Simulation summary

Compound; Space group; System; Theory; Remark; Result; experiment
intermetallic Rh2Cd3In; #69; -; HSE06; -; bulk modulus 99 GPa; -
Ti6O (titanium oxide); #65; -; WC; -; cell volume per atom 15 Å³ per atom; Ti6O (P-31m): volume 15.43 Å³/atom (diffraction)
K2LaYO4 (potassium lanthanum yttrium oxide); #10; shear strain of +1.12% between the [010] and [001] directions; r2SCAN; -; "strain energy per atom 0.226 meV per atom; shear stress τ 0.373 GPa"; -
intermetallic MgGa5; #189; -; SevenNet-0 (machine-learned potential); without LO-TO splitting; highest-frequency Γ mode without LO–TO splitting 173 cm-1; -
LuGa3SiGe3O14; #12; -; HSE06; doubtful: it includes the strain energy of another functional's geometry; ΔH_mix relative to Lu4SiGe3O14 (R-3m) and Ga4SiGe3O14 (R-3m) -1.081 meV per atom; -
ordered Al0.5In0.5Te; #23; -; r2SCAN; doubtful: the cell and its end members may not have kept one structure; ΔH_mix relative to InTe (I4/mcm) and AlTe (I4/mcm) 9.696 meV per atom; -
Ba2SbNbO6; #12; -; r2SCAN+D3(BJ)-ATM; -; calculated lowest direct bandgap 1.460 eV; -
intermetallic TaRuNiAl; #216; -; rMS-RPBEl; -; mean Fermi velocity ⟨vF⟩ 3.314 10⁵ m/s; -
Sc2Au3In2; R-3m; -; PBEsol; -; cell volume per atom 21 Å³ per atom; -
BaLi2SiTe3Se; Cm; -; PBEsol; without LO-TO splitting; highest-frequency Γ mode without LO–TO splitting 392 cm-1; -
intermetallic BaSrPdAg; #38; -; r2SCAN+SOC; -; calculated bandgap energy 0.0 eV; -
Nb3AsP2; #187; -; PBEsol; -; "density of states within about 0.2 eV of the Fermi energy 0.264 states/eV per atom; Voigt–Reuss–Hill shear modulus 116.5 GPa; Young's modulus (Voigt–Reuss–Hill average) 290.3 GPa; elastic tensor component C11 268.5 GPa; elastic tensor component C12 111.3 GPa; elastic tensor component C13 152.7 GPa"; -
BeScAlSe4 (beryllium scandium aluminum selenide); #82; lattice fixed to that of BeGaAlSe4; LDA; -; calculated lowest direct bandgap 2.035 eV; -
intermetallic RhSn2; #225; -; PBEsol; -; bulk modulus 115 GPa; -
LiGaSeS; #24; -1.5% (001) biaxial strain; QSGW; -; calculated lowest direct bandgap 4.772 eV; -
intermetallic BaIn2; #227; -; SevenNet-0 (machine-learned potential); -; formation energy per atom -0.5 eV atom⁻¹; -